Simulation summary

ordered Ta₀.₅Nb₀.₅C (P3̄m1) by PBEsol (remark: doubtful) → near-Fermi-level density of states (DOS, window half-width ≈ 0.4 eV) 0.387 states/eV per atom
double perovskite Ba₂CoWO₆ by r²SCAN → cell length a 8.089 angstrom; vs observed: a = 8.103 Å (diffraction)
Ti4CrGa3 (I4/mmm), (100) surface, 6.4 Å film by r²SCAN → near-Fermi-level density of states (DOS, window half-width ≈ 0.2 eV) 1.020 states/eV per atom
TiMoPd₆ (Pmm2) by AM05 → near-Fermi-level density of states (DOS, window half-width ≈ 0.4 eV) 0.688 states/eV per atom
Rh₃Pt (I4/mmm), neutral v_Rh (site 2 of 2), 32-atom cell by PBEsol+DMFT → highest long-lived on-site d-electron moment in the paramagnetic (PM) phase 0.259 μB, largest equal-time local magnetic moment of any d shell 1.327 μB
Ba₂PbRuO₆ (I4/m), neutral v_O (6-fold site), 30-atom cell by r²SCAN → near-Fermi-level density of states (DOS, window half-width ≈ 0.4 eV) 0.129 states/eV per atom, degree of spin polarisation around EF 42.48 %, total spin magnetic moment of the cell 8.597 μB, maximum local spin moment 1.791 μB
orthorhombic BiF₃, neutral Hᵢ, 32-atom cell by r²SCAN+D3(BJ)-ATM (remark: doubtful: it relaxed to a cell whose proportions differ from the given one's by over 8%) → total spin magnetic moment of the cell 1 μB, maximum local spin moment 0.224 μB
Pd₈In₂Bi (P4/mmm) by r²SCAN → near-Fermi-level density of states (DOS, window half-width ≈ 0.4 eV) 0.395 states/eV per atom
ordered LaGa₀.₈Al₀.₂ (P4/mmm), (101) surface plane, 10.9 Å film by HISS → work function Φ 3.2 eV
Ti₅Ge₃ (Fmmm), neutral Ge_Ti (14-fold site), 32-atom cell, Ti-rich by r²SCAN → formation enthalpy 4.1 eV
Zn₃WN₄ (Pmn2₁), Mo_W, 1 in 4 by PBEsol → calculated width of the largest electronic gap close to EF 2.396 eV, calculated occupied-unoccupied gap 2.396 eV; vs observed: undoped Zn3WN4 (Pmn21): band gap 4.0 eV (powder, diffuse reflectance)
Mn₂FeB₂ (P4/mbm) by LDA → net magnetic moment μ 0.8 μB/atom